Simulation summary

According to r2SCAN+rVV10, Gd3BrCl5 (P-3m1, trigonal) has a mean atomic volume of 27 Å^3/atom.

At the hybrid DFT (HSE06) level, CdZn3Te4 (Cm, monoclinic) shows a calculated band gap of 1.9 eV.

At the DFT (PBE) level, Na2HgSnS4 (Pmn21, orthorhombic) shows a formation energy of -0.7 eV atom⁻¹.

According to DFT (r2SCAN), YPaO4 (R-3m, rhombohedral) has a high-frequency dielectric constant ε∞ (r2SCAN) of 4.89.

In the lab, PtS2 (P-3m1) shows a band gap of 0.95 eV (layer-type structure). At the hybrid DFT (HSE06) level, 1T-PtS2 shows a calculated band gap of 1.4 eV.

At the hybrid DFT (HSE06) level, ScCrN2 (R-3m, rhombohedral) shows a calculated smallest valence-to-conduction band separation at the same k-point of 2.51 eV.

At the DFT (r2SCAN) level, LuNpN2 (P4/nmm, tetragonal) (remark: metallic, and in good metals electrons carry most of the heat) shows an average sound velocity vm of 3.17 km/s, a maximum sound velocity over all directions of 5.36 km/s, a min. single-crystal sound speed (all directions) of 2.66 km/s, a longitudinal acoustic impedance of the polycrystalline aggregate of 63.6 MRayl and a Cahill–Watson–Pohl κL,min at T = 300 K of 0.91 W/m·K.

Experimentally, FeCl3 (R-3) has an ordered moment of 4.3 μB (for Fe, 4.2 K, neutron diffraction). According to r2SCAN+U+rVV10, FeCl3 (Imm2, orthorhombic) has a largest atomic magnetic moment of 3.82 μB, a μ_0M_s of 0.00 T and a ferromagnetic stabilization energy relative to the lowest competing magnetic order of -45 meV per magnetic atom.

According to r2SCAN+rVV10, Li5BiS4 (P21/m, monoclinic) has a formation energy of -1.2 eV atom⁻¹.

At the r2SCAN+rVV10 level, TlPrHgTe3 (Pnma, orthorhombic) shows a formation energy of -0.9 eV atom⁻¹.

According to DFT (r2SCAN), Rb3Y2CrO6 (C2/m, monoclinic) (remark: the magnetic order is undecided) has a magnetization M of 0.2 μ_B/atom.

According to DFT (r2SCAN), Ti7Fe9Al2 (P-3m1, trigonal) has a calculated density of 6.62 g cm⁻³, a decomposition energy ΔEd (compound minus competing phases) of 30 meV per atom, a cohesive energy per atom of 4.81 eV atom⁻¹ and a density of states at the Fermi level of 0.31 per eV per atom.